Calculated properties

- ordered CaGe2As0.5P1.5 (Pm, #6), +2.25% shear deformation between [010] and [001]: rVV10 mean density of states in a window of roughly ±0.2 eV centred on EF 0.061 states/eV per atom, E_strain 1.679 meV/atom, shear stress 1.062 GPa
- ruthenium zinc phosphide (Ru2ZnP) (P4/mmm, #123): HISS mean density of states in a window of roughly ±0.2 eV centred on EF 0.226 states/eV per atom, mean Fermi velocity ⟨vF⟩ 8.124 10⁵ m/s
- intermetallic HfZrSn (I4mm, #107): LDA mean density of states in a window of roughly ±0.2 eV centred on EF 0.626 states/eV per atom, mean Fermi velocity ⟨vF⟩ 2.922 10⁵ m/s
- titanium niobium carbide (Ti2NbC2) (C2/c, #15): r2SCAN mean density of states in a window of roughly ±0.2 eV centred on EF 0.470 states/eV per atom
- intermetallic Ba2MgCu (R3m, #160): optB88-vdW mean density of states in a window of roughly ±0.2 eV centred on EF 0.911 states/eV per atom, mean Fermi velocity ⟨vF⟩ 3.464 10⁵ m/s, isotropically averaged Drude plasma energy 3.323 eV, ab-plane unscreened plasma frequency 3.578 eV, Drude ħω_p (c-axis component) 2.743 eV, direction-averaged ρλ 22.70 10⁻¹⁶ Ω m²
- ordered TiRh2Si0.5Ge0.5 (Cmmm, #65): HSE06 mean density of states in a window of roughly ±0.2 eV centred on EF 0.114 states/eV per atom
- ScPdCoGa (F-43m): r2SCAN (remark: not the ground state) mean density of states in a window of roughly ±0.2 eV centred on EF 0.288 states/eV per atom, mean Fermi velocity ⟨vF⟩ 6.096 10⁵ m/s, DOS spin polarization near EF 52.90 %, maximum site-projected spin moment 1.424 μB, isotropically averaged Drude plasma energy 4.577 eV, direction-averaged ρλ 15.96 10⁻¹⁶ Ω m²
- Ta2Mo (Cmcm): rev-vdW-DF2 mean density of states in a window of roughly ±0.2 eV centred on EF 0.831 states/eV per atom
- intermetallic MgTiCu4 (F-43m, #216): HSE06 mean density of states in a window of roughly ±0.2 eV centred on EF 0.392 states/eV per atom
- scandium sulfide (Sc3S2) (R-3m, #166): PBEsol mean density of states in a window of roughly ±0.2 eV centred on EF 0.951 states/eV per atom, Voigt–Reuss–Hill shear modulus 47.99 GPa, E_VRH 122.1 GPa, C11 160.5 GPa, C12 35.22 GPa, C13 64.39 GPa
- PtAl3 (P-3m1), on the lattice of CuAl3: vdW-DF-cx mean density of states in a window of roughly ±0.2 eV centred on EF 0.379 states/eV per atom, mean Fermi velocity ⟨vF⟩ 7.878 10⁵ m/s
- ordered Hf1.5Zr0.5Sn (P-4m2, #115): LDA mean density of states in a window of roughly ±0.2 eV centred on EF 0.723 states/eV per atom
- intermetallic LaNiAgGa (R3m, #160): PBEsol mean density of states in a window of roughly ±0.2 eV centred on EF 0.713 states/eV per atom, mean Fermi velocity ⟨vF⟩ 3.740 10⁵ m/s, Voigt–Reuss–Hill shear modulus 27.23 GPa, E_VRH 73.76 GPa, C11 133.4 GPa, C12 78.25 GPa
- vanadium boride (VB3) (R-3m, #166), in the unit cell of WB3: HSE06 mean density of states in a window of roughly ±0.2 eV centred on EF 0.305 states/eV per atom
- intermetallic CaMg2Ag2 (I4/mmm, #139), under biaxial strain of +2% in the (100) plane: PBEsol+D3 mean density of states in a window of roughly ±0.2 eV centred on EF 0.498 states/eV per atom
- WRu5 (P-62m): optB88-vdW mean density of states in a window of roughly ±0.2 eV centred on EF 0.811 states/eV per atom
- TaRhPt2 (P4/mmm): r2SCAN mean density of states in a window of roughly ±0.2 eV centred on EF 0.236 states/eV per atom, mean Fermi velocity ⟨vF⟩ 3.814 10⁵ m/s, Voigt–Reuss–Hill shear modulus 137.1 GPa, E_VRH 355.2 GPa, C11 427.5 GPa, C12 222.9 GPa
- Lu4Ir2AgAuC2 (I4/mmm), +3.38% shear strain between [100] and [001]: r2SCAN mean density of states in a window of roughly ±0.2 eV centred on EF 0.245 states/eV per atom, E_strain 3.044 meV/atom, shear stress 1.595 GPa
- titanium gallium silicide (Ti6GaSi) (Pm-3, #200): HISS mean density of states in a window of roughly ±0.2 eV centred on EF 1.028 states/eV per atom
- intermetallic VAl2 (Cmmm, #65): r2SCAN-L mean density of states in a window of roughly ±0.2 eV centred on EF 0.672 states/eV per atom
- intermetallic Sc3Zn2Sn (P4/mmm, #123): LDA mean density of states in a window of roughly ±0.2 eV centred on EF 0.713 states/eV per atom
- RuIrGeSi (P4mm, #99): SG4 mean density of states in a window of roughly ±0.2 eV centred on EF 0.481 states/eV per atom, mean Fermi velocity ⟨vF⟩ 4.877 10⁵ m/s
- intermetallic Mg2Y (Fd-3m, #227): PBEsol+SOC (remark: doubtful) mean density of states in a window of roughly ±0.2 eV centred on EF 1.111 states/eV per atom
- Zr2CAs (P63/mmc): LDA (VWN) mean density of states in a window of roughly ±0.2 eV centred on EF 0.576 states/eV per atom
- ordered AgZn0.5Cd0.5 (I-4m2, #119), in the unit cell of Ag2ZnIn: r2SCAN+D3(BJ) mean density of states in a window of roughly ±0.2 eV centred on EF 0.278 states/eV per atom, mean Fermi velocity ⟨vF⟩ 13.43 10⁵ m/s
- intermetallic ZrAg2In4 (P4/mmm, #123): r2SCAN mean density of states in a window of roughly ±0.2 eV centred on EF 0.297 states/eV per atom
- intermetallic CaZr2Ir2 (I4/mmm, #139), under biaxial strain of +1.5% in the (001) plane: r2SCAN mean density of states in a window of roughly ±0.2 eV centred on EF 0.738 states/eV per atom, E_strain 4.807 meV/atom, mean biaxial stress (tension positive) 2.232 GPa
- gamma′-Ni3Al, +2% uniaxial deformation along [001], cell otherwise fixed: revTPSS mean density of states in a window of roughly ±0.2 eV centred on EF 0.729 states/eV per atom, mean Fermi velocity ⟨vF⟩ 2.670 10⁵ m/s, DOS spin polarization near EF -56.84 %, maximum site-projected spin moment 0.296 μB; vs experiment: unstrained Ni3Al (cubic Cu3Au type (L1_2), Pm-3m): ordered moment = 0.075 μB (for Ni, magnetisation)
- Al5Si (P-62m): PBEsol mean density of states in a window of roughly ±0.2 eV centred on EF 0.458 states/eV per atom, isotropically averaged Drude plasma energy 11.62 eV, ab-plane unscreened plasma frequency 11.54 eV, direction-averaged ρλ 5.282 10⁻¹⁶ Ω m², basal-plane ρλ 5.370 10⁻¹⁶ Ω m²
- V2Se (P4/nmm): rev-vdW-DF2 mean density of states in a window of roughly ±0.2 eV centred on EF 0.837 states/eV per atom
- intermetallic CdAgPt2In2 (P-4m2, #115): PBEsol mean density of states in a window of roughly ±0.2 eV centred on EF 0.439 states/eV per atom, Voigt–Reuss–Hill shear modulus 11.24 GPa, E_VRH 32.57 GPa, C11 122.4 GPa, C12 101.1 GPa, C13 98.59 GPa
- Ti3S4Se2 (Cm, #8): r2SCAN mean density of states in a window of roughly ±0.2 eV centred on EF 0.135 states/eV per atom